Computed values

r²SCAN+rVV10 predicts that Ag2MoBr6 (R-3) has a ρ of 5.43 g/cm^3, an energy above the lowest-energy combination of other phases of 2 meV/atom and a cohesive energy E_c of 2.92 eV/atom.

r²SCAN gives the (111) facet of cubic PdPt6Sb (Fm-3m) an E_surf of 1.35 J/m^2.

SCAN gives triclinic Hf7SiO16 (P1) a net magnetization of 0.00 μB per atom.

r²SCAN+U predicts that the (010) facet of monoclinic LuMoO4 (C2/c) has a H adsorption energy at an anion site of -0.75 eV.

r²SCAN+rVV10 predicts that rocksaline MgMoN2 has a volume of 9.6 Å³/atom. When MgMoN2 (P63/mmc) is measured, the volume is 9.68 Å³/atom (298 K, diffraction).

HSE gives triclinic Ag16Ge7O20(PO4) (P1) a formation energy of -0.93 eV/atom.

r²SCAN gives MgZnSnO4 (Imma) a ρ of 5.64 g/cm^3, an energy above the lowest-energy combination of other phases of -10 meV/atom and a cohesive energy E_c of 4.65 eV/atom.

r²SCAN gives the (10-10) facet of hexagonal AgScO2 (P6_3/mmc) an E_vac − E_VBM of 5.47 eV.

r²SCAN predicts that In24WSi23O72 (C2) (remark: the magnetic order is undecided) has a net magnetization of 0.02 μB per atom.

r²SCAN predicts that the (213) facet of tetragonal NiRh3 (I4/mmm) has a vacuum work function of 4.75 eV.

r²SCAN predicts that tetragonal ScMn2Al5 (I4/mmm) has a lowest antisite pair formation energy of 1.06 eV.

r²SCAN+D4 predicts that the (001) surface of Sb3Se4 (C2/m) has a vacuum work function of 4.64 eV.

r²SCAN gives a Vac_{Cu}[0] center in monoclinic KCu4AsS4 (P2_1) (Cu-rich) a formation enthalpy of 0.34 eV.

r²SCAN predicts that the (13-41) facet of rhombohedral Nb3W5 (R-3m) has a vacuum work function of 3.99 eV.

r²SCAN+rVV10 gives hexagonal Ag7Sn (P-6m2) a net magnetization of 0.00 μB per atom.

HSE gives orthorhombic CsCuSe4 (P2_12_12_1) a calculated E_g of 1.90 eV.